C10H18MgN12O6 (P-1): calculated and measured properties

Volume. Calculations give 8.89 Å³/atom with r2SCAN+rVV10. In the lab it is 9.93 Å³/atom (100 K, diffraction).